According to HSE, wurtzite-stannite Cu2HgSiS4 has a lattice constant a of 7.627 Å, a lattice constant b of 6.516 Å and a lattice constant c of 6.292 Å. When Cu2HgSiS4 (Pmn21) is measured, a = 7.592, b = 6.484, c = 6.269 Å (cell quoted from ICSD entry 627928, on the paper's own axes). At the r²SCAN level, a zirconium substitutional on titanium (Zr_Ti) in tetragonal Ti2Mo2Ru (I4/mmm) (sublattice concentration 1/10) shows a lattice constant a of 3.121 Å, a lattice constant c of 15.80 Å, a mean distance from the doped site to its 14 nearest neighbours of 2.930 Å and a change in volume per atom of 1.538 %.